| Compound | Space group | Case | Functional | Remark | Result | experimental value |
|---|---|---|---|---|---|---|
| tetragonal MgNi$_4$P$_2$ | P4$_2$/mnm | Al$_\text{Mg}$, 1 of 4 replaced | DFT (PBEsol) | - | substitution energy 1.09 eV | - |
| triclinic Cs$_2$Al$_2$P$_2$O$_9$ | P$\bar{1}$ | V$_\text{P}^{×}$, 45 atoms per supercell | DFT (PBEsol) | - | net spin moment of the cell 1 μB; largest spin moment on one atom 0.402 μB | - |
| MgZnSe2 | Cm | neutral Mg vacancy (site 2 of 2), under +0.8% of biaxial strain in the (10-10) plane ({211} on the underlying cubic axes), 32-atom cell, from the pure elements | LAK | doubtful: it includes the strain energy of another functional's geometry | formation energy 5.39 eV | - |
| tetragonal SnGeSi$_4$N$_8$ | I$\bar{4}$ | Ge$_\text{Si}^{×}$, 28-atom cell, chemical potentials of the pure elements | DFT (LDA) | doubtful: it includes the strain energy of another functional's geometry | formation energy 2.28 eV | - |
| monoclinic VPt$_4$ | C2/m | Hf$_\text{V}$, 1 of 6 replaced | DFT (PBEsol) | - | substitution energy -1.57 eV | - |
| tetragonal PrTiGe | P4/nmm | - | DFT (PBEsol) | - | net magnetic moment 0.75 μB/atom | - |
| hexagonal LaRuIn | P$\bar{6}$2m | (10$\bar{1}$0) slab, 19.3 Å thick | PET-OMAD-S (machine-learned potential) | - | surface energy 1.04 J/m2 | - |
| monoclinic Al$_8$AsP$_3$Sb$_4$ | C2 | - | GW (G0W0@r2SCAN) | - | calculated band gap 1.85 eV | - |
| hexagonal Ti$_6$ZnTe$_2$ | P$\bar{6}$2m | (10$\bar{1}$0) slab, 6.1 Å thick | r2SCAN+rVV10+SOC | - | calculated band gap 0.00 eV | - |
| tetragonal NbV$_2$Mo | P4/mmm | (110) slab, 4.3 Å thick | DFT (r2SCAN) | - | work function 4.52 eV | - |
| trigonal VSi$_2$ | P3$_2$12 | Bi$_\text{V}$, 1 of 9 replaced | DFT (PBEsol) | - | substitution energy 6.96 eV | - |
| orthorhombic Sc$_5$Si$_2$Sb | Fmmm | Nb$_\text{Sc}$ (9-fold site), 1 of 20 replaced | r2SCAN+D3(BJ)-ATM | doubtful: it includes the strain energy of another functional's geometry | substitution energy 0.69 eV | - |
| tetragonal Zr$_3$In$_2$Al | P4/mmm | (110) slab, 6.5 Å thick | DFT (PBEsol) | - | work function 3.87 eV | - |
| triclinic Rb$_3$GaF$_6$ | P$\bar{1}$ | Cd$_\text{Ga}$, 1 of 4 replaced | r2SCAN+rVV10 | - | net spin moment of the cell 1 μB; largest spin moment on one atom 0.203 μB | - |
| tetragonal PtPdCuSn | I$\bar{4}$m2 | Mn$_\text{Pt}$, 1 of 8 replaced | MACE-MPA-0 (machine-learned potential) | - | substitution energy 0.93 eV | - |
| chalcopyrite AgInS2 | I-42d | - | PET-MAD-S 1.6 (machine-learned potential) | - | volume 24.6 Å³/atom | volume = 24.16 Å³/atom (diffraction) |